formula  symmetry  case  method  remark  result  experiment
MgZn3S4  Cm  Hg substituting for Zn (site 1 of 3), 1 in 12  HSE06  -  calculated largest energy gap near the Fermi level 3.136 eV; calculated energy of the lowest unoccupied state relative to the highest occupied state 3.136 eV  Zn0.75Mg0.25S (alloy, P63mc): band gap = 3.95 eV (film, 300 K, optical transmission)
Tl2HSI  P4mm, tetragonal  -  r²SCANh  -  calculated largest energy gap near the Fermi level 2.168 eV; calculated energy of the lowest unoccupied state relative to the highest occupied state 2.168 eV  -
Cd5ZnS4Se2  Pmm2, orthorhombic  neutral vacancy on the Cd sublattice (V(Cd)) (next to 3 S and 1 Se), supercell of 24 atoms  BEEF-vdW  doubtful: the moment doesn't fit the electron count, so bands are partly filled on this k-mesh  calculated largest energy gap near the Fermi level 1.015 eV; calculated energy of the lowest unoccupied state relative to the highest occupied state 0.000 eV  -
CaBiO3  C2/c  neutral O vacancy (site 2 of 3), 40-atom cell  N12-SX  -  calculated largest energy gap near the Fermi level 1.715 eV; calculated energy of the lowest unoccupied state relative to the highest occupied state 1.715 eV  -
AsP3  R3, rhombohedral  -  mBJ  -  calculated largest energy gap near the Fermi level 1.531 eV; calculated energy of the lowest unoccupied state relative to the highest occupied state 1.531 eV  -
GaAl3P2As2  Amm2, orthorhombic  substitutional Sb impurity at the As site (Sb(As)), site fraction 1/8  OFR2  -  calculated largest energy gap near the Fermi level 1.200 eV; calculated energy of the lowest unoccupied state relative to the highest occupied state 1.200 eV  -
lanthanum scandate (LaScO3)  P-6m2, hexagonal  substitutional Ti impurity at the Sc site (Ti(Sc)), site fraction 1/12  SCAN+rVV10  -  calculated largest energy gap near the Fermi level 1.846 eV; calculated energy of the lowest unoccupied state relative to the highest occupied state 0.000 eV  undoped LaScO3 (Pnma): band gap = 6.0 eV (onset of optical conductivity)
copper metasilicate (CuSiO3)  Pmma, orthorhombic  substitutional Ag impurity at the Cu site (Ag(Cu)), site fraction 1/8  HSE06  not the ground state; doubtful  calculated largest energy gap near the Fermi level 2.683 eV  undoped CuSiO3 (dehydrated dioptase, R-3): band gap = 3.52 eV (powder, 300 K, UV-VIS reflectance)
MgHgZn4Te6  Cm  neutral Hg interstitial, 36-atom cell  AM05  -  calculated largest energy gap near the Fermi level 0.770 eV; calculated energy of the lowest unoccupied state relative to the highest occupied state 0.770 eV  -
CdZnGeO4  I2_12_12_1, orthorhombic  -  HSE06  -  calculated largest energy gap near the Fermi level 3.301 eV; calculated energy of the lowest unoccupied state relative to the highest occupied state 3.301 eV  -
tungsten(VI) oxide (WO3)  P-42_1m, tetragonal  -  DD-r²SCANH  -  calculated largest energy gap near the Fermi level 3.069 eV; calculated energy of the lowest unoccupied state relative to the highest occupied state 3.069 eV  WO3 (P21/c): band gap = 2.7 eV
Na2HSI  P2_1/m, monoclinic  neutral vacancy on the I sublattice (V(I)), supercell of 40 atoms  PBE0  doubtful: a hybrid seldom loses a moment, so this one has probably kept a false state from its start  calculated largest energy gap near the Fermi level 3.832 eV; calculated energy of the lowest unoccupied state relative to the highest occupied state 0.000 eV; total magnetization of the cell 0.000 μ_B; maximum atom-resolved spin moment 0.000 μ_B  -
Ga6PSb5  Pmm2, orthorhombic  -  HSE06  -  calculated largest energy gap near the Fermi level 0.700 eV; calculated energy of the lowest unoccupied state relative to the highest occupied state 0.700 eV  -
CsRbLi4Sb2  Pmm2, orthorhombic  -  HISS  -  calculated largest energy gap near the Fermi level 1.546 eV; calculated energy of the lowest unoccupied state relative to the highest occupied state 1.546 eV  -
MgP2  P4_32_12, tetragonal  substitutional Sb impurity at the P site (Sb(P)) (site 1 of 2), site fraction 1/32  DD-r²SCANH  -  calculated largest energy gap near the Fermi level 2.177 eV; calculated energy of the lowest unoccupied state relative to the highest occupied state 2.177 eV  -
WMoS3Se  Imm2, orthorhombic  substitutional Bi impurity at the Mo site (Bi(Mo)) (site 1 of 2), site fraction 1/4  rVV10  -  calculated largest energy gap near the Fermi level 0.363 eV; calculated energy of the lowest unoccupied state relative to the highest occupied state 0.000 eV  -
Mg3Cd3Hg9P2Te13  Cm, monoclinic  two solute atoms near each other  r2SCAN  -  calculated largest energy gap near the Fermi level 0.248 eV; calculated energy of the lowest unoccupied state relative to the highest occupied state 0.000 eV  -
Fr2RbBiF6  Fm-3m  neutral Fr-on-Rb antisite, 40-atom cell  DD-RSH-CAM  -  calculated largest energy gap near the Fermi level 8.332 eV; calculated energy of the lowest unoccupied state relative to the highest occupied state 8.332 eV  -
Sr2CaP4  Cc, monoclinic  -  DSH  -  calculated largest energy gap near the Fermi level 1.624 eV; calculated energy of the lowest unoccupied state relative to the highest occupied state 1.624 eV  -
cubic STO  -  substitutional Ni impurity at the Ti site (Ni(Ti)), 7.14% Ni doping  GW (G₀W₀@r²SCAN)  -  calculated largest energy gap near the Fermi level 2.741 eV; calculated energy of the lowest unoccupied state relative to the highest occupied state 2.741 eV  undoped SrTiO3 (Pm-3m): band gap = 3.2 eV (bulk)
CdZn5O6  C222, orthorhombic  neutral vacancy on the Zn sublattice (V(Zn)) (site 2 of 3), supercell of 24 atoms  r²SCAN0  doubtful  calculated largest energy gap near the Fermi level 1.840 eV  -
BaRhBiO6  P312, trigonal  -  TPSSh  -  calculated largest energy gap near the Fermi level 1.129 eV; maximum atom-resolved spin moment 1.055 μ_B  -
1T-hafnium disulphide  P-3m1, trigonal  substitutional Ga impurity at the Hf site (Ga(Hf)), site fraction 1/9  HSE06+D3(BJ)  -  calculated largest energy gap near the Fermi level 1.079 eV; calculated energy of the lowest unoccupied state relative to the highest occupied state 0.000 eV  undoped HfS2 (P-3m1): band gap = 1.9 eV
zinc hexafluorostannate (ZnSnF6)  R-3, rhombohedral  substitutional Pb impurity at the Sn site (Pb(Sn)), site fraction 1/4  HSEsol  -  calculated largest energy gap near the Fermi level 5.185 eV; calculated energy of the lowest unoccupied state relative to the highest occupied state 5.185 eV  -
Pb5SnSe3Te3  Cm, monoclinic  neutral antisite Sn on the Te sublattice (Sn(Te)) (site 1 of 3), supercell of 36 atoms  HSE06  doubtful  calculated largest energy gap near the Fermi level 0.354 eV  -
Cd5Zn5S8Se2  Cm, monoclinic  substitutional Bi impurity at the Se site (Bi(Se)) (site 2 of 2), site fraction 1/4  DD-r²SCANH  -  calculated largest energy gap near the Fermi level 0.636 eV; calculated energy of the lowest unoccupied state relative to the highest occupied state 0.000 eV  -
Cd6ZnS7  I-4m2, tetragonal  neutral vacancy on the S sublattice (V(S)) (site 3 of 4), supercell of 28 atoms  DD-r²SCANH  -  calculated largest energy gap near the Fermi level 2.218 eV; calculated energy of the lowest unoccupied state relative to the highest occupied state 2.218 eV  -
BaSi2  Pnma  Br substituting for Si (site 1 of 3), 1 in 16  HSE06  doubtful: a missing or small moment may come from starting with too little spin, or none  calculated largest energy gap near the Fermi level 0.509 eV; calculated energy of the lowest unoccupied state relative to the highest occupied state 0.000 eV; total magnetization of the cell 0.000 μ_B; maximum atom-resolved spin moment 0.000 μ_B  undoped BaSi2 (orthorhombic, BaSi2 type, Pnma): band gap = 1.3 eV (300 K, indirect; one of two listed values)
Ag2InAsTe4  I-4, tetragonal  substitutional Pb impurity at the As site (Pb(As)), site fraction 1/4  WC  doubtful  calculated largest energy gap near the Fermi level 0.318 eV  -
GaAl7Sb8  P1  neutral Al vacancy (site 2 of 7), 48-atom cell  HSE06  -  calculated largest energy gap near the Fermi level 1.302 eV; calculated energy of the lowest unoccupied state relative to the highest occupied state 0.000 eV  -
Ag2GeS3  Cmc21  -  HISS  -  calculated largest energy gap near the Fermi level 2.362 eV; calculated energy of the lowest unoccupied state relative to the highest occupied state 2.362 eV  band gap = 2.04 eV (powder, UV-vis diffuse reflectance)
SrLaAgSeTe2  Cmcm, orthorhombic  -  HISS  -  calculated largest energy gap near the Fermi level 1.859 eV; calculated energy of the lowest unoccupied state relative to the highest occupied state 1.859 eV  -